Computed values

Within PET-OMat-S+D3(BJ) (machine-learned potential), Mg₃P₂ (P3̄m1) is found to have a Hill shear modulus of 33.47 GPa, a Young's modulus (Voigt–Reuss–Hill average) of 86.26 GPa, an elastic constant C11 of 123.9 GPa, an elastic constant C12 of 54.78 GPa, an elastic constant C13 of 38.47 GPa and an elastic constant C33 of 106.2 GPa.
Within PBEsol, TiSnPb₂O₆ (P4mm) is found to have a B0 of 121 GPa.
TaAlO₄ (I4₁md) (under biaxial strain of +3% in the (001) plane) was studied in PBE, where its strain along the (001) plane normal equals -1.643 %.
Within PBEsol, AlInN₂ (P3m1) (uniaxially strained by +1.5% along [0001]) (remark: doubtful) is found to have a static relative permittivity of 11.
Within PBE, Ga₅P₃As₂ (R3m) (under biaxial strain of +1.2% in the (0001) plane) is found to have a strain along the (0001) plane normal of -0.481 %.
Within WC, Al₂B₃N₃P₂ (Cm) (at a pressure of 5 GPa) is found to have an electron effective mass m* of 0.43 m_e.
GaAlO3 (Cm) (-1.5% uniaxial strain along [001]) was studied in HSE06@PBE, where its calculated band gap Eg equals 5.0 eV. In the lab, GaAlO3 (alloy, R-3c) shows a band gap of 6.45 eV (film, XPS energy-loss onset).
Within PBEsol, SnLa₂SrO₆ (P2₁/c) is found to have a ΔHf of -2.8 eV/atom.
Within revPBE+D3(BJ), SnGeSi2O8 (Pmmm) is found to have a hole eff. mass (directional harmonic avg.) of 1.480 m_e.
In₂PAs (Ama2) was studied in GFN1-xTB (tight binding), where its B0 equals 60 GPa.
BiPb₂PS₆ (C2/m) was studied in PET-OMat-S (machine-learned potential) (remark: without LO-TO splitting), where its highest-frequency Γ mode without LO–TO splitting equals 309 cm⁻¹.
zinc-blende CdTe (F-43m) (+3.6% uniaxial strain along [001], other dimensions held) was studied in rSCAN (remark: without LO-TO splitting), where its highest-frequency Γ mode without LO–TO splitting equals 129 cm⁻¹. In experiments on unstrained CdTe (F-43m), the highest zone-centre phonon is 141 cm⁻¹ (Raman scattering).
MnGeN₂ (P3m1) (under biaxial strain of -1% in the (0001) plane) was studied in PBE (remark: not the ground state; doubtful), where its net spin moment equals 0.6 μB/atom.
InGa3Al2P6 (R3) (+0.5% uniaxial strain along [1-100]) was studied in PBEsol, where its calculated band gap Eg equals 1.2 eV.
Within r2SCAN, Ge2SiN4 (Cc) is found to have a static relative permittivity of 10.
Within PBEsol, SnZrPb₂O₆ (P4mm) (uniaxially strained by -1.2% along [001]) is found to have a cell length a of 5.814 Å, a unit-cell edge length c of 4.137 Å, a density of 8.554 g/cm3, an avg. NN distance rNN of 2.137 Å, a shortest Zr–X distance (X in the first shell) of 1.981 Å and a distance from zirconium to the furthest atom in its first coordination sphere of 2.156 Å.
Within MACE-MPA-0 (machine-learned potential), AlBaGe (P6̄m2) is found to have a ΔHf of -0.5 eV/atom.
InN was studied in PBE (remark: doubtful), where its elastic constant C44 equals 45.68 GPa, its ν (Hill average) equals 0.314, its empirical-model Hv equals 7.794 GPa, its speed of sound (longitudinal, polycrystalline) equals 5.350 km s⁻¹, its vt (polycrystal) equals 2.784 km s⁻¹ and its Debye temperature (elastic) equals 367.6 K. In experiments on it, the Vickers hardness is 11.2 GPa and the Debye temperature is 660 K (calorimetric, fit over narrow temperature range, heat capacity Debye fit). In experiments on InN (P63mc), the C44 is 55 GPa (film, grazing-incidence inelastic x-ray scattering).
CsB₂C₆ (Amm2) was studied in r2SCAN (remark: doubtful: it includes the strain energy of another functional's geometry), where its ΔHf equals -0.1 eV/atom.
FeBi₂ScO₆ (R3) (at a pressure of 20 GPa) was studied in CHGNet 0.3.0 (machine-learned potential), where its average volume per atom equals 12 Å³/atom.
Within PBE+D3(BJ), BiSe (P6₃/mmc) is found to have a density of 8.930 g/cm3, an avg. NN distance rNN of 3.052 Å, a cell length a of 3.838 Å, a unit-cell edge length c of 8.393 Å and a closest interatomic contact involving bismuth of 3.052 Å. Measurements on BiSe (P-3m1) find a density of 7.98 g/cm³.
Within PW91, a sheet of CrCl3 (on the lattice of CrBr3) is found to have an EA of 5.5 eV.
Within rigid-ion Morse (force field), Fe₂O₃ (R3̄c) (under biaxial strain of -3% in the (0001) plane) is found to have an average volume per atom of 9 Å³/atom. In the lab, unstrained Fe2O3 (R-3c) shows a volume of 10.06 Å³/atom (diffraction).
marcasite-type RuAs2 (Pnnm) (+0.5% uniaxial strain along [010]) was studied in SevenNet-0 (machine-learned potential) (remark: without LO-TO splitting), where its highest-frequency Γ mode without LO–TO splitting equals 227 cm⁻¹.